Computed values

Compound, Space group, System, Functional, Remark, Result, measured
Bi2Te3, R-3m, -, MACE-MPA-0 (machine-learned potential), doubtful: it includes the strain energy of another functional's geometry, formation enthalpy -0.27 eV/atom, formation enthalpy -77.4 kJ/mol (298 K)
Sc2Ta2Al3, P6/mmm, -1% equibiaxial strain in (0001), GGA-PBE, -, density of states within about 0.2 eV of the Fermi energy 0.573 states/eV per atom, -
CdZnNbVO7, P1, -3% equibiaxial strain in (001), CHGNet 0.3.0 (machine-learned potential), -, cell volume per atom 14.4 Å^3/atom, -
B1 HfN, -, external pressure of 1.5 GPa, SCAN, without LO-TO splitting, highest optical phonon frequency at Γ 494 cm-1, -
Mg2SnGeO6, Cm, -, GGA-PBEsol, -, a-axis lattice constant 12.80 Å; length of lattice vector b 3.148 Å; lattice constant c 5.995 Å; density 4.718 g cm⁻³; avg. NN distance rNN 1.872 Å; β angle of the conventional unit cell 101.8 deg, -
zinc blende Si0.5Ge0.5, F-43m, -0.8% equibiaxial strain in (001), GGA-PBEsol, -, wavenumber of the lowest-lying optical phonon at the Brillouin zone centre (negative if imaginary) 409.7 cm-1; mean high-frequency relative permittivity 14.89, -
TaNb2N3, C2/m, -, GGA-PBE, -, minimum first-shell distance around N 2.161 Å; maximum first-shell bond length around nitrogen 2.290 Å, -
L12 Pd3Fe, -, -, GGA-PBEsol, -, cell volume per atom 14.0 Å^3/atom, -
Ge3Si3N8, C2, "+2.4% biaxial strain in the (010) plane, other dimensions held", PBE+D3(BJ), -, calculated energy band gap 2.26 eV, -
LaPtBi, F-43m, on the lattice of LuPtBi, SevenNet-0 (machine-learned potential), without LO-TO splitting, highest optical phonon frequency at Γ 139 cm-1, -
Sc2SSeTe, R3m, -, PBE+D3(BJ), -, electron band mass 0.76 m_0, -
Na4SiO4, P-1, [010] axis strained uniaxially by -3%, GGA-PBE, -, a-axis lattice constant 5.647 Å; length of lattice vector b 5.486 Å; lattice constant c 8.620 Å; density 2.591 g cm⁻³; avg. NN distance rNN 1.960 Å; minimum first-shell distance around Na 2.304 Å, Na4SiO4 (P-1): a = 5.576 Å (on the paper's own axes); unstrained Na4SiO4 (P-1): density 2.5 g/cm³
Al3As2Sb, I-4m2, "+1.5% [001] uniaxial strain, lateral dimensions fixed", AM05, -, "calculated direct gap Eg,dir 1.081 eV", -
HfTi2O6, C2, "[010], [100] shear strain component = +4.5%", PET-OMat-S (machine-learned potential), -, strain energy per atom 2.262 meV/atom; shear stress component 0.744 GPa, -
InGa2AlSb4, Cm, -, MACE-MPA-0 (machine-learned potential), -, wavenumber of the lowest-lying optical phonon at the Brillouin zone centre (negative if imaginary) 41.60 cm-1, -
Nb3Zn, Pmm2, -, SevenNet-l3i5 (machine-learned potential), -, formation enthalpy 0.12 eV/atom, -